Calculated properties

Crystal & Space group & System & Functional & Remark & Result & experiment \\
\hline
nitrosyl fluoride & P2$_1$2$_1$2$_1$ & - & rVV10 & - & density 2.007 g/cm³; mean distance to the nearest neighbour 1.357 Å & NOF (solid): density 1.719 g/cm³ \\
BaHSeI & P6$_3$mc & using the BaHSI cell parameters & MS-B86bl & - & mean electron effective mass 0.81 electron masses & - \\
Fe$_2$CoAlC & P4/mmm & - & LDA & doubtful & volume 9.7 Å³ per atom & - \\
Al$_3$N$_2$Sb & Immm & - & PBEsol & - & density of states within about 0.2 eV of the Fermi level 0.234 states/eV per atom & - \\
Zr$_2$FeZn$_3$ & P6$_3$/mmc & - & r2SCAN & doubtful & volume 16.3 Å³ per atom & - \\
PtCo2 & Fd-3m & - & MACE-MPA-0 (machine-learned potential) & - & bulk modulus 225 GPa & - \\
AgPbSeF & P4/nmm & - & HSE06 & doubtful & mean electron effective mass 0.30 electron masses & - \\
W$_4$SeTe$_7$ & Pm & - & r2SCAN+rVV10 & doubtful & hole mass (harmonic mean over directions) 1.251 m_e & - \\
Cr3Rh7 & C2/m & on the lattice of Cr3Pt7 & r2SCAN & doubtful & mean distance to the nearest neighbour 2.694 Å; mean distance from the Rh site to its 12 nearest neighbours 2.754 Å & - \\
C$_4$Cl$_3$CoO$_4$Pb & R3 & - & r2SCAN+D3(BJ) & - & lowest optical phonon at the zone centre (negative if imaginary) 45.98 cm⁻¹ & - \\
LuPt$_2$Al$_2$ & P4/nmm & under uniaxial strain of +2% in the [110] direction & PBEsol & - & calculated band gap 0.00 eV & - \\
Pd$_5$Co$_2$Sn & I4/mmm & - & LDA & - & density of states within about 0.2 eV of the Fermi level 1.012 states/eV per atom; spin polarisation near the Fermi level -70.69 %; largest spin moment on one atom 1.890 μB & - \\
MoPt$_2$ & Immm & (010) biaxial strain, ε = +1% & MEAM (force field) & - & volume 15.0 Å³ per atom & unstrained MoPt2 (Immm): volume 15.06 Å³/atom (diffraction) \\
Ca2LaYCu2Se6 & Pm & - & SevenNet-l3i5 (machine-learned potential) & - & shear modulus (Hill average) 17.66 GPa; Young's modulus (Hill average) 47.04 GPa; Poisson's ratio (Hill average) 0.332; longitudinal speed of sound in a polycrystal 3.762 km/s; transverse speed of sound in a polycrystal 1.887 km/s; elastic Debye temperature 214.5 K & - \\
Lu$_2$InGaC$_2$O$_2$ & P3m1 & - & PBEsol & - & hole mass (harmonic mean over directions) 0.490 m_e; shear modulus (Hill average) 83.33 GPa; Young's modulus (Hill average) 211.2 GPa; elastic constant C11 288.0 GPa; elastic constant C12 76.49 GPa & - \\
Ba$_2$SrAlO & P4/mmm & using the Ba$_2$SrInO cell parameters & MACE-MPA-0 (machine-learned potential) & - & elastic constant C44 27.65 GPa; Poisson's ratio (Hill average) 0.214; longitudinal speed of sound in a polycrystal 3.834 km/s; transverse speed of sound in a polycrystal 2.313 km/s; elastic Debye temperature 239.1 K & - \\
Fe$_3$Ni$_2$ & P4/mmm & - & SCAN+rVV10 & - & net magnetic moment 1.92 μB per atom & Fe0.6Ni0.4 (alloy, Fm-3m): saturation moment per atom 1.8 μB (experimental value quoted from Swartzendruber et al.) \\
PbSnTe2 & P-1 & C2/m order & rev-vdW-DF2 & - & volume 32.9 Å³ per atom & - \\
Ca$_3$PbH$_2$ & Cmcm & - & SevenNet-l3i5 (machine-learned potential) & - & formation energy -0.60 eV per atom & - \\
hexagonal ditantalum nitride & P-31m & (0001) biaxial strain, ε = -0.75% & HSE06 & - & calculated band gap 0.00 eV & unstrained Ta2N (hexagonal, P63/mmc): band gap 0 eV (metallic, no gap) \\
Pb$_2$TeS & P4/mmm & - & HSEsol & - & calculated smallest direct gap 0.386 eV & - \\
Sn$_3$C$_4$ & C2/m & - & rMS-RPBEl & doubtful: it includes the strain energy of another functional's geometry & formation energy 1.00 eV per atom & - \\
C$_{18}$H$_{10}$Cl$_2$O$_2$S$_2$ & P-1 & - & r2SCAN+D3(BJ) & - & lattice constant a 3.828 Å; lattice constant b 8.756 Å; lattice constant c 11.20 Å; density 1.749 g/cm³; mean distance to the nearest neighbour 1.266 Å; shortest distance from H to its first shell of neighbours 1.080 Å & a = 3.861, b = 8.825, c = 11.232 Å (single crystal, 130 K, single-crystal X-ray diffraction, on the paper's own axes) \\
SnGeSi4N8 & Pm & +0.5% uniaxial strain along [100] & PBEsol & - & volume 11.7 Å³ per atom & - \\
Ni$_2$AgS$_4$ & P2/m & (001) biaxial strain, ε = -1.6% & r2SCAN & - & lattice constant a 5.900 Å; lattice constant b 6.847 Å; lattice constant c 6.490 Å; density 4.989 g/cm³; mean distance to the nearest neighbour 2.264 Å; shortest distance from Ag to its first shell of neighbours 2.459 Å & - \\
Ti$_3$Ru$_4$Sb & R-3m & - & RPA@r2SCAN & - & formation energy -0.66 eV per atom & - \\
SrCuSb & P4/nmm & - & PBEsol+D3(BJ) & - & density of states within about 0.2 eV of the Fermi level 0.182 states/eV per atom & - \\
melilite-type Sr$_2$MnGe$_2$OS$_6$ & - & without spin polarization & HISS & - & calculated band gap 0.00 eV & Sr2MnGe2OS6 (P-421m): band gap 3.51 eV (optical) \\
Mo$_2$NbSnS$_8$ & Amm2 & - & HSE06+D3(BJ) & - & density of states within about 0.4 eV of the Fermi level 0.268 states/eV per atom & - \\
B-tantalum pentoxide & - & (100) biaxial strain, ε$_∥$ = +2%, ε$_⊥$ = 0 & CHGNet 0.3.0 (machine-learned potential) & - & energy relative to the unstrained cell 8.421 meV/atom; mean in-plane stress, positive in tension 5.263 GPa & - \\
FeMn & Pmma & - & PBEsol & - & volume 10.0 Å³ per atom & - \\
Ti2Al5 & R-3m & - & PBEsol & - & density of states within about 0.2 eV of the Fermi level 0.623 states/eV per atom & - \\